Simulation summary

With r2SCAN+U fit to orders, we obtain for LiNbO3-type NiO₃Pb a width of the magnon spectrum from mapping the energies of magnetic orders onto a spin model of 47 meV, a Curie-Weiss temperature from energy mapping of -188 K, a magnon velocity from energy mapping of 16.4 km/s and a mean-field Néel temperature T_N from energy mapping of 181 K.

Calculations on Heusler Ru2NbGa [Fm-3m] with r2SCAN yield a shear modulus of elasticity of 124.2 GPa and a Young's modulus of 320 GPa.

Calculations on Li₃Pt₂Sc₃Sn₃ [Imm2] with r2SCAN yield a ΔE_f of -0.79 eV/atom.

With r2SCAN, we obtain for CuFNaO₄S [C2/c] a ΔE_f of -1.69 eV/atom.

With PBE, we obtain for BiO₃STa [P2₁/m] a magnetic moment of 0.00 Bohr magnetons per atom.

With r2SCAN+U, we obtain for Na4NiOF4 [Cm] an average volume per atom of 11.5 Å³/atom.

Calculations on Bi₁₃Cl₁₅O₁₂ [P1̄] (spin-restricted) with r2SCAN+rVV10 yield a ΔE_f of -1.45 eV/atom.

With PBE, we obtain for Au₂Rb [Fd3̄m] a volumetric mass density of 10.68 g/cm³, an energy relative to competing phases of 95 meV/atom, a cohesive energy per atom of 2.49 eV/atom and a total density of states (TDOS) at E_F of 0.32 per eV per atom.

With r2SCAN+rVV10, we obtain for CaMn₄N₄Sr [P3̄m1] an average volume per atom of 13.1 Å³/atom.

Calculations on CrO₅Si₂ [Imma] with r2SCAN+U yield an average volume per atom of 14.0 Å³/atom.

With r2SCAN+rVV10, we obtain for β-In₂Se₃ [R3̄m] a magnetic moment of 0.00 Bohr magnetons per atom.

With r2SCAN+rVV10, we obtain for Mn2Rh3Sb [P-3m1] a ΔE_f of -0.53 eV/atom.

Calculations on MoNiO₇W [R3] with r2SCAN+U yield a ΔE_f of -1.86 eV/atom.

With PBE, we obtain for Cr2PdPt [P4/mmm] a maximum local magnetic moment of 2.67 Bohr magnetons, a net magnetization of 0.00 T, a Fermi-level spin polarization magnitude of 0.0 % and a lowest energy among non-FM spin configurations, referenced to FM of -413 meV per magnetic atom.

With r2SCAN+rVV10, we obtain for NaH2AsO4 [P21/c] a bulk elastic modulus of 106 GPa.

Calculations on B₄Mn₄U [Immm] with r2SCAN yield a ΔE_f of -0.33 eV/atom.

Calculations on MgO [F-43m] with r2SCAN yield a volumetric mass density of 2.82 g/cm³ and a cohesive energy per atom of 5.10 eV/atom. When MgO (Fm-3m) is measured, the cohesive energy is 1000 kJ/mol (not a direct heat of vaporisation). When MgO (periclase, Fm-3m) is measured, the density is 3.6 g/cm³ (298 K).

Calculations on AsO₃Sb [P2₁/c] with r2SCAN yield an average volume per atom of 16.8 Å³/atom. Experiment gives it a volume of 16.33 Å³/atom (diffraction).

With r2SCAN+rVV10, we obtain for Cs₂F₆HgPd [I4/mmm] an average volume per atom of 18.7 Å³/atom.

Calculations on LiCaNi4 [F-43m] with r2SCAN (remark: the magnetic order is undecided) yield a magnetic moment of 0.17 Bohr magnetons per atom.

With r2SCAN+U, we obtain for F₂Mn₄O₃ [Pmma] a maximum local magnetic moment of 4.17 Bohr magnetons, a net magnetization of 0.00 T and a lowest energy among non-FM spin configurations, referenced to FM of -109.2 meV per magnetic atom.

With PBEsol+DMFT at 600 K, paramagnetic, we obtain for AgCoKTe₂ [Cccm] (double counting: following, kelvin: 600) a paramagnetic DFT+DMFT gap of 1.6 eV, a largest long-lived local moment along one axis in paramagnetic DMFT of 2.8 Bohr magnetons and a maximum root-mean-square z component of the instantaneous local moment in DMFT of 2.84 Bohr magnetons.

With r2SCAN+rVV10, we obtain for Rb2MgSnS4 [C2] a volumetric mass density of 3.02 g/cm³, an energy relative to competing phases of 47 meV/atom and a cohesive energy per atom of 3.62 eV/atom.

Calculations on BPS₄ [I222] with r2SCANh yield a calculated bandgap energy of 3.18 eV. Experimentally, BPS4 (alloy, Ibam) has a band gap of 3.3 eV (UV-vis-NIR spectroscopy).